DFT results

We ran DFT-r2SCAN on Ba3MoTcO7 in Cmcm and found that its formation enthalpy is -2.60 eV atom⁻¹. We ran DFT-r2SCAN on HfN₃NiY in Imm2, #44 and found that its formation enthalpy is -1.35 eV atom⁻¹. When Mn₂SeTe in P6̄m2, #187 is calculated with DFT-HSE06, the computed smallest direct band-gap energy Eg,dir is 2.13 eV. In the lab, Mn2SeTe (alloy, P63mc) shows a band gap of 2.7 eV (film, UV-visible optical transmission). When SiTe₂ in I4̄2d, #122 is calculated with DFT-r2SCAN, the computed energy gap is 1.37 eV. When Hf₂Ni₉Ti in R3̄m, #166 is calculated with DFT-r2SCAN, the theoretical density is 10.59 g cm⁻³, the energy relative to the most stable decomposition products is 16 meV atom⁻¹, the cohesive energy per atom is 5.41 eV atom⁻¹ and the density of states at the Fermi level is 0.27 per eV per atom. When CdNiPd₂ in P4/mmm, #123 (double counting: fixed, bands: r2scan, kelvin: 600) is calculated with r2SCAN+DMFT at 600 K with a fixed double counting, the magnetic-ion character at the poorer band edge in DMFT, set to 0 if gapless or if a wide band determines the gap is 0.00 %. We ran DFT-r2SCAN on cubic CaTiO3 in Pm-3m and found that its B0 is 195 GPa. Experimentally, CaTiO3 (Pnma) has a bulk modulus of 179 GPa. We ran DFT-r2SCAN on BCCr₃ in Pnma, #62 and found that its shear modulus G is 138 GPa and its elastic modulus is 335 GPa. We ran DFT-r2SCAN on the (10-11) surface of YCoSi in P63/mmc and found that its work function Φ is 3.45 eV. We ran DFT-r2SCAN on Pd₂Si in P6̄2m, #189 and found that its average volume per atom is 14.1 Å3/atom. Measurements on it find a volume of 13.94 Å³/atom (diffraction). We ran r2SCAN+DMFT at 600 K, paramagnetic on Ba₃Cr₂O₅P₂Sc₂ in I4/mmm, #139 (double counting: following, bands: r2scan, kelvin: 600) and found that its Eg (DMFT, paramagnetic) is 0.0 eV, its long-lived local magnetic moment (DMFT) is 3.16 μ_B and its instantaneous local moment from dynamical mean-field theory is 3.51 μ_B. We ran DFT-PBEsol on Zr2Nb3Fe7 in P-3m1 and found that its average volume per atom is 13.9 Å3/atom.